rock-salt SnTe [Fm-3m] by GGA-PBE -> atomic volume 33.3 Å³/atom [experiment: volume 31.55 Å³/atom (diffraction)]
monoclinic CoGe [C2/m] by GGA-PBEsol -> atomic volume 12.9 Å³/atom
rock salt hafnium(III) nitride [Fm-3m], biaxially strained by +1.5% in the (001) plane by LDA -> atomic volume 11.4 Å³/atom [experiment: unstrained HfN (Fm-3m): volume 11.53 Å³/atom (diffraction)]
hexagonal close-packed elemental tantalum by rev-vdW-DF2 -> atomic volume 18.5 Å³/atom [experiment: Ta (P-421m): volume 18.41 Å³/atom (diffraction)]
Zn2SiO4 [I-42d], -0.75% biaxial strain in the (001) plane by GGA-PBE -> atomic volume 11.8 Å³/atom [experiment: unstrained Zn2SiO4 (R-3): volume 12.42 Å³/atom (diffraction)]
SiO2 (silicon(IV) oxide) [P6_222], under uniaxial strain of +0.75% in the [1-100] direction by BKS (force field) -> atomic volume 13.8 Å³/atom [experiment: unstrained SiO2 (P6222): volume 13.23 Å³/atom (diffraction)]
Ni12Al4C [P4/mmm] by GGA-PBE -> atomic volume 11.1 Å³/atom
Ba2Hf2Se3Te3 [P-6m2] by BLYP -> atomic volume 35.2 Å³/atom
InBi3Te3 [R3m], +2% biaxial strain in the (0001) plane by optB88-vdW -> atomic volume 35.8 Å³/atom
SrInBi [P63/mmc] by PET-OMAD-S (machine-learned potential) -> atomic volume 31.9 Å³/atom
perovskite potassium trifluoromagnesate by PBE+D4 -> atomic volume 13.4 Å³/atom [experiment: volume 12.67 Å³/atom (diffraction)]
KPtS6I [P-31m] by GGA-PBEsol -> atomic volume 27.3 Å³/atom
In2O3 (diindium trioxide) [R-3c], at 15 GPa by MACE-MPA-0 (machine-learned potential) -> atomic volume 12.2 Å³/atom [experiment: In2O3 (R-3c) at ambient pressure: volume 12.61 Å³/atom (diffraction)]
Ta3VO8 [P2/m], biaxially strained by +2% in the (001) plane by r²SCAN (remark: doubtful: the cell isn't fully relaxed) -> atomic volume 11.8 Å³/atom
Sn5Ge3Si2 [Cm] by PET-MAD-S 1.6 (machine-learned potential) -> atomic volume 28.1 Å³/atom
half-Heusler IrMnSb [F-43m], +2.25% biaxial strain in the (111) plane by GGA-PBEsol -> atomic volume 18.7 Å³/atom
1T-SnSe2 [P-3m1] by LDA -> atomic volume 24.4 Å³/atom [experiment: volume 25.73 Å³/atom (diffraction)]
Au4Al5Ga3 [P-42m], P-42m order with 42% unlike pairs by GGA-PBE -> atomic volume 18.9 Å³/atom
wurtzite aluminium antimonide by LDA -> atomic volume 28.8 Å³/atom [experiment: AlSb (F-43m): volume 28.86 Å³/atom (diffraction)]
zinc-blende TiC [F-43m] by GGA-PBEsol -> atomic volume 12.9 Å³/atom [experiment: TiC (Fm-3m): volume 10.13 Å³/atom (diffraction)]
GeC5Si2 [Cm] by GGA-PBE -> atomic volume 9.6 Å³/atom
SrBiSbO6 [P312], at 20 GPa by PBE+D3 -> atomic volume 13.3 Å³/atom
Mn4N (tetramanganese nitride) [Pm-3m], biaxially strained by -2.4% in the (111) plane by GGA-PBEsol -> atomic volume 9.7 Å³/atom [experiment: unstrained Mn4N (Pm-3m): volume 11.57 Å³/atom (diffraction)]
Sc5Al3N8 [R-3m], at 4 GPa by GGA-PBEsol -> atomic volume 9.9 Å³/atom
Cd3Se2Te [P3m1], ordering with P3m1 symmetry, 17% of pairs unlike by bond-order (force field) -> atomic volume 29.6 Å³/atom
Pb2SeTe [P4/mmm] by GGA-PBE -> atomic volume 33.2 Å³/atom
SnCuO2 [P4mm], at 4 GPa by PBE+D3(BJ) -> atomic volume 13.4 Å³/atom
CaIrO3 (calcium iridate) [I4/mcm] by GGA-PBE -> atomic volume 12.0 Å³/atom [experiment: CaIrO3 (Cmcm): volume 11.34 Å³/atom (diffraction)]
Ba2Hf2O5S [Pmmm] by GGA-PBE -> atomic volume 16.7 Å³/atom
AlAsO4 (aluminum orthoarsenate) [I-4] by GGA-PBEsol -> atomic volume 16.5 Å³/atom [experiment: AlAsO4 (P3121): volume 13.66 Å³/atom (diffraction)]
ScGaN2 [R-3m] by GGA-PBE -> atomic volume 10.6 Å³/atom
BaSrO2 [Imma], ordered P-1 structure by rigid-ion Morse (force field) -> atomic volume 18.9 Å³/atom